Simulation summary

CdHg$_{2}$S$_{3}$ (space group C222, #21) by Stillinger-Weber (force field) => lowest optical phonon at the zone centre (negative if imaginary) 69.80 cm⁻¹
ordered Mg$_{0.5}$Cd$_{0.5}$Al$_{2}$O$_{4}$ (space group F$\bar{4}$3m, #216), ε$_{biax}$ = +1.5% in the (001) plane by SevenNet-0 (machine-learned potential) => energy relative to the unstrained cell 2.422 meV/atom, mean in-plane stress, positive in tension 2.506 GPa
ordered In$_{0.5}$GaAl$_{0.5}$O$_{3}$ (space group Cm, #8) by PBE0@PBE => calculated smallest direct gap 4.637 eV
wurtzite-derived zinc silicon nitride, uniaxial [100] strain of +1% by DFT (PBE) => electron effective mass 0.32 m_e
ordered Ga$_{0.25}$Al$_{0.75}$N (space group C2/m, #12) by HSE06@PBE => calculated smallest direct gap 4.011 eV [measured: Ga0.25Al0.75N (alloy, wurtzite, P63mc): band gap = 5.25 eV (film, 300 K, deep-UV photoluminescence)]
Sc$_{2}$Ga$_{2}$Al$_{3}$N$_{7}$ (space group Cm, #8) by DFT (PBEsol) => calculated band gap 2.00 eV
BaCaTi2O6 (space group Fm-3m), -2.4% biaxial strain in the (001) plane by DFT (PBEsol) => calculated band gap 1.75 eV
Ir$_{2}$CoPtAl$_{4}$ (space group Cmmm, #65) by MACE-MPA-0 (machine-learned potential) (remark: without LO-TO splitting) => highest zone-center phonon 378 cm-1
InGaAlP$_{3}$ (space group P3m1, #156), in the InGaAlAs$_{3}$ lattice by MACE-MPA-0 (machine-learned potential) => elastic constant C44 29.09 GPa, Poisson's ratio (Hill average) 0.217, longitudinal speed of sound in a polycrystal 5.255 km/s, transverse speed of sound in a polycrystal 3.159 km/s, elastic Debye temperature 353.8 K
SnZnSSe (space group R3m, #160) by MACE-MPA-0 (machine-learned potential) (remark: doubtful: it relaxed to a cell whose proportions differ from the given one's by over 8%; without LO-TO splitting) => highest zone-center phonon 299 cm-1
CoCuSi2 (space group Pmn21), on the lattice of CoCuGe2 by DFT (PBE) => mean distance to the nearest neighbour 2.360 Å, mean distance from the Si site to its 6 nearest neighbours 2.471 Å
GeHf$_{5}$N$_{8}$ (space group R$\bar{3}$m, #166) by PET-MAD-S 1.6 (machine-learned potential) => formation energy -1.53 eV/atom
Hg2PCl (space group P3m1) by r2SCAN meta-GGA => density of states within about 0.2 eV of the Fermi level 0.138 states/eV per atom
MgCu$_{7}$S$_{6}$Se$_{2}$ (space group P3m1, #156) by PET-MAD-S 1.6 (machine-learned potential) => elastic constant C44 14.43 GPa, Poisson's ratio (Hill average) 0.394, longitudinal speed of sound in a polycrystal 4.845 km/s, transverse speed of sound in a polycrystal 2.026 km/s, elastic Debye temperature 257.8 K
CoNi3Si8 (space group P4/mmm), +1% biaxial strain in the (001) plane by DFT (PBE) => density of states within about 0.4 eV of the Fermi level 0.220 states/eV per atom, energy relative to the unstrained cell 1.437 meV/atom, mean in-plane stress, positive in tension 1.901 GPa
ordered Hf$_{0.5}$Ti$_{0.5}$O$_{2}$ (space group P2$_{1}$, #4), uniaxial [100] strain of -1% by DFT (PBE) => lattice constant a 4.956 Å, lattice constant b 5.078 Å, lattice constant c 5.191 Å, density 7.478 g/cm³, mean distance to the nearest neighbour 1.994 Å, shortest distance from Ti to its first shell of neighbours 1.873 Å [measured: unstrained Hf0.5Ti0.5O2 (Pbcn): density = 7.21 g/cm³]
Hf$_{2}$Ti$_{2}$CrN$_{5}$ (space group I4mm, #107) by DFT (PBEsol) => density 9.419 g/cm³, mean distance to the nearest neighbour 2.092 Å, lattice constant a 3.066 Å, lattice constant c 21.57 Å, mean distance from the Cr site to its 6 nearest neighbours 2.143 Å
lithium iron(III) pyrophosphate (LiFeP$_{2}$O$_{7}$) (space group P2$_{1}$, #4), (001) plane strained biaxially by +3%, remaining dimensions unchanged by CHGNet 0.3.0 (machine-learned potential) => energy relative to the unstrained cell 8.032 meV/atom, mean in-plane stress, positive in tension 3.425 GPa
dibarium nitride (Ba$_{2}$N) (space group R$\bar{3}$m, #166) by DFT-LDA => volume 30.9 Å³/atom [measured: volume = 35.03 Å³/atom (293 K, diffraction)]
Pb$_{2}$LaNbO$_{6}$ (space group Pmm2, #25) by DFT (PBEsol) => electron effective mass 0.40 m_e
Ni$_{2}$CoPd (space group P4/mmm, #123) by DFT (PBE) => lowest optical phonon at the zone centre (negative if imaginary) 115.8 cm⁻¹
ZrTa2Nb3N6 (space group Cm), +1.5% uniaxial strain along [001], other dimensions held by PET-MAD-S 1.6 (machine-learned potential) => energy relative to the unstrained cell 3.554 meV/atom, uniaxial stress, positive in tension 6.821 GPa
CdZn4O5 (space group R3m) by DFT (PBE) (remark: doubtful: the gap is so narrow that the bands may be inverted) => hole mass (harmonic mean over directions) 0.310 m_e
In$_{2}$PBr, ultrathin sheet, biaxial in-plane strain ε = -1.2% by PBE+D3(BJ) => electron affinity 5.18 eV
ordered Hf$_{0.5}$Zr$_{0.25}$Ti$_{0.25}$S$_{2}$ (space group P$\bar{4}$2m, #111), at 2.5 GPa by DFT (PBE) (remark: doubtful) => hole mass (harmonic mean over directions) 0.815 m_e
2H-Si$_{0.5}$Ge$_{0.5}$, uniaxial [11$\bar{2}$0] strain of -2.4% by DFT (PBEsol) (remark: doubtful: the gap is so narrow that the bands may be crossed or inverted) => calculated smallest direct gap 0.387 eV
ordered W$_{0.5}$Mo$_{0.5}$Te$_{2}$ (space group Pmmn, #59), uniaxial [001] strain of +1.5% by DFT-LDA => calculated smallest direct gap 0.866 eV
CsCl-type TaRu by DFT (PBE) => density of states within about 0.2 eV of the Fermi level 1.514 states/eV per atom, mean Fermi velocity 3.306 10⁵ m/s
TiSi2 (space group Immm) by DFT (PBE) => volume 14.2 Å³/atom [measured: TiSi2 (Fddd): volume = 14.14 Å³/atom (diffraction)]
YSc$_{2}$In$_{2}$N$_{5}$ (space group R$\bar{3}$m, #166), ε$_{biax}$ = -0.5% in the (11$\bar{2}$0) plane by MACE-MPA-0 (machine-learned potential) => volume 12.6 Å³/atom
Pt$_{3}$Ni$_{3}$GeSi$_{2}$ (space group I$\bar{4}$m2, #119), ε$_{biax}$ = +1.5% in the (001) plane by PET-OMat-S (machine-learned potential) => volume 14.8 Å³/atom
LaBiFe$_{2}$O$_{6}$ (space group R3, #146), ε$_{biax}$ = +1% in the (0001) plane by SevenNet-0 (machine-learned potential) => energy relative to the unstrained cell 2.030 meV/atom, mean in-plane stress, positive in tension 2.558 GPa